UGa2 (P6/mmm): calculated and measured properties

### Volume
| source | value | notes |
|---|---|---|
| r2SCAN | 21.29 Å³/atom | calculated |
| PBE | 20.8 Å³/atom | calculated |
| lab | 20.52 Å³/atom | diffraction |

### Density
| source | value | notes |
|---|---|---|
| r2SCAN | 9.82 g/cm³ | calculated |
| PBE | 10.05 g/cm³ | calculated |
| lab | 10.3 g/cm³ | AlB2 type, 298 K, X-ray density, X-ray diffraction |

### Band gap
| source | value | notes |
|---|---|---|
| r2SCAN | 0.00 eV | calculated |
| LDA | 0.00 eV | calculated |
| PBEsol | 0.00 eV | calculated |
| PBEsol+SOC | 0.00 eV | calculated |
| BEEF-vdW | 0.00 eV | calculated |
| PBE | 0.00 eV | calculated |
| lab | 0 eV | metallic, no gap |

### Net moment
| source | value | notes |
|---|---|---|
| r2SCAN | 0 μB/atom | calculated |
| PBE | 0 μB/atom | calculated |
| lab | 0.98 μB | saturation moment per atom, single crystal, 2 K, SQUID magnetometry |
| lab | 0.903 μB | saturation moment per atom, AlB2 type, single crystal, 4.2 K |
| lab | 0.9033 μB | saturation moment per atom, 4.2 K, spontaneous magnetization |

### Formation energy
| source | value | notes |
|---|---|---|
| PBE | -0.085 eV/atom | calculated |
| r2SCAN | -0.388 eV/atom | calculated |
| lab | -121 kJ/mol, or -0.419 eV per atom | formation enthalpy, give or take 0.062, at 298 K, by liquid gallium solution calorimetry |